Calculated properties

compound & symmetry & method & result & measured \\
\hline
hexagonal Dy2O3 & - & DFT (r2SCAN) & shear modulus 54.6 GPa; Young's modulus 147 GPa; Poisson ratio 0.34; density 9.21 g/cm³; hydrostatic bulk modulus 152 GPa; universal anisotropy index 4.8 & Dy2O3 (Ia-3): Young's modulus 160 GPa (ceramic), Poisson's ratio 0.313 (293 K), density 8.16 g/cm³, bulk modulus 144 GPa (powder, sonic resonance); Dy2O3 (Mn2O3 type, Ia-3): shear modulus 64.4 GPa (polycrystal, 298 K, resonance) \\
AcLaNa2S4 & #10 & r²SCAN+rVV10 & hole mass (normal to the bc plane) 1.3 m_e; hole mass (along c) 2.3 m_e; hole mass (along b) 2.3 m_e & - \\